{"compound": "N-wollastonite (YSiO2N)", "space_group": "C2/c", "method": "an estimate of Ce³⁺'s light (r2SCAN+U ΔSCF and a learned potential's force constants)", "estimated Stokes shift of Ce³⁺ [eV]": 0.25, "estimated width of each of Ce³⁺'s two emission bands at 300 K [meV]": 207}
{"compound": "TiTa6MoP8", "space_group": "Cmm2", "system": "(001) surface", "method": "RPBE", "adsorption energy of whole N2 in RPBE [eV]": -1.25}
{"compound": "Zn4TiGe2SiN8", "space_group": "P2", "system": "gap: HSE06, wavelength: 589, thickness: 500", "method": "r2SCAN", "theoretical Kane energy of the transition across the least direct gap [eV]": 2.18}
{"compound": "Sc8Co2Ru (51-1)", "space_group": "C2/m, monoclinic", "system": "non-spin-polarized", "method": "r2SCAN+rVV10", "work function [eV]": 3.45}
{"compound": "ordered In0.125Al0.875Sb", "space_group": "C2, monoclinic", "system": "H interstitial (H_i)", "method": "r2SCAN+rVV10, against HSE06's band edges", "defect's deepest level, from the nearer band edge [eV]": 0.57, "defect's donor level, below the conduction-band bottom [eV]": 1.18, "defect's acceptor level, above the valence-band top [eV]": 0.57, "formation energy of interstitial H⁺ at the valence-band top [eV]": 1.36}
{"compound": "KPd8Se4Br8", "space_group": "P-4m2, tetragonal", "method": "r2SCAN", "formation energy [eV/atom]": -0.54}
{"compound": "Ti6Sn2N", "space_group": "Fm-3m, cubic", "method": "r2SCAN", "density [g/cm³]": 6.18, "energy above competing phases [meV/atom]": 55, "cohesive energy [eV/atom]": 5.09, "states at Fermi level [per eV per atom]": 0.47}
{"compound": "Ba3Fe2TiO8 (101)", "space_group": "P4/mmm, tetragonal", "method": "r2SCAN+U", "surface energy [J/m2]": 0.97}
{"compound": "NdTmO2Te", "space_group": "I4mm", "method": "r2SCAN", "bulk modulus [GPa]": 84}
{"compound": "palmierite-type strontium orthovanadate", "method": "G₀W₀@r2SCAN", "theoretical band gap by G0W0 [eV]": 6.16, "experiment": "band gap 3.75 eV (powder, UV-vis diffuse reflectance)"}
{"compound": "lanthanum monosilicide (LaSi)", "space_group": "Cmcm, orthorhombic", "method": "r2SCAN", "shear modulus [GPa]": 45, "Young's modulus [GPa]": 110}
{"compound": "Ag15Cd8ZnGe7BSe32 (101)", "space_group": "P1, triclinic", "method": "r2SCAN", "surface energy [J/m2]": 0.32}
{"compound": "Na2InGaTe4", "space_group": "I-42m, tetragonal", "method": "r2SCAN+rVV10", "bulk modulus [GPa]": 26}
{"compound": "zinc chloride (ZnCl2)", "space_group": "P-3m1, trigonal", "method": "r2SCAN", "net magnetic moment [μB/atom]": 0.00}
{"compound": "TcIr3", "space_group": "Pm-3m, cubic", "method": "r2SCAN", "volume [Å³/atom]": 14.1}
{"compound": "Ge5TeSe4", "space_group": "C2/m", "method": "r2SCAN", "net magnetic moment [μB/atom]": 0.00}
{"compound": "Sr3LaAlNb4SiO14", "space_group": "P2_1, monoclinic", "system": "H interstitial (H_i)", "method": "the study of a defect (r2SCAN, against HSE06's band edges)", "defect's formation energy in mid-gap, under the growth that favours it [eV]": 0.24}
{"compound": "Cd8BeTe9", "space_group": "C222, orthorhombic", "method": "r2SCAN+rVV10", "binding energy of a hydrogen-like donor [meV]": 3.3, "orbital radius of a hydrogen-like donor [Å]": 111.0, "static permittivity that screens a point charge": 19.6}
{"compound": "mullite-type Bi2Al4O9", "method": "G₀W₀@r2SCAN", "theoretical band gap by G0W0 [eV]": 4.88}
{"compound": "Sc4Ir3Hg2 (001)", "space_group": "I4/mmm, tetragonal", "method": "r2SCAN", "remark": "on (001), nearest to Hg", "barrier to splitting gaseous H2 in r2SCAN [eV]": 1.49, "transition-state energy for splitting H2 in r2SCAN [eV]": 1.49, "energy of H2's fragments side by side in r2SCAN [eV]": 1.00}
{"compound": "Ca4Ni4CrO3(PO4)(P2O7)3", "space_group": "P1, triclinic", "method": "r2SCAN+U", "volume [Å³/atom]": 11.5}
{"compound": "Ti2Sb3S4", "space_group": "P-1, triclinic", "method": "r2SCAN+D3", "volume [Å³/atom]": 23.7}
{"compound": "Zr7C6", "space_group": "R-3, rhombohedral", "system": "dilute Cu solute", "method": "r2SCAN", "heat of solution of Cu [eV]": 2.11, "heat of solution of Cu at saturation [eV]": 2.28, "change of volume by one atom of Cu [Å³]": 9.4, "excess of the heat at saturation over that from the element [eV]": 0.17}
{"compound": "Cs2NiPt3Ge4", "space_group": "I212121", "method": "r2SCAN", "volume [Å³/atom]": 25.4}
{"compound": "SrLaMgFeO5", "space_group": "P4mm", "system": "ion: H, by: interstitial, directions: 1", "method": "a learned potential (on structures that it relaxed and DFT didn't)", "migration barrier for interstitial H along the easiest path, by a learned potential [eV]": 0.24}
{"compound": "Ag2MgHfO4", "space_group": "P2/m, monoclinic", "method": "r2SCAN", "volume [Å³/atom]": 13.6}
{"compound": "Cu2CdSnPo4", "space_group": "I-42m, tetragonal", "method": "r2SCAN+rVV10", "net magnetic moment [μB/atom]": 0.00}
{"compound": "Co4SiSb2 (10-10)", "space_group": "P6_3/mmc, hexagonal", "method": "r2SCAN", "surface energy [J/m2]": 1.39}
{"compound": "MnTiO4", "space_group": "Cmmm, orthorhombic", "method": "r2SCAN+U", "largest atomic moment [μB]": 2.61, "magnetisation [T]": 0.00, "lead of parallel spins over the best other order [meV per magnetic atom]": -6}
{"compound": "Cu3Pd12SnS7 (10-11)", "space_group": "R3m, rhombohedral", "method": "r2SCAN", "remark": "on the Pd2SnS side of (10−11), next to Pd", "barrier to splitting adsorbed H2 in r2SCAN [eV]": 0.27, "transition-state energy for splitting H2 in r2SCAN [eV]": -0.07, "energy of H2's fragments side by side in r2SCAN [eV]": -0.32}
{"compound": "Sc2Co3Si4", "space_group": "Cmce, orthorhombic", "method": "r2SCAN", "volume [Å³/atom]": 13.2}
{"compound": "Zr2AlN", "space_group": "P63/mmc", "method": "r2SCAN", "volume [Å³/atom]": 16.4}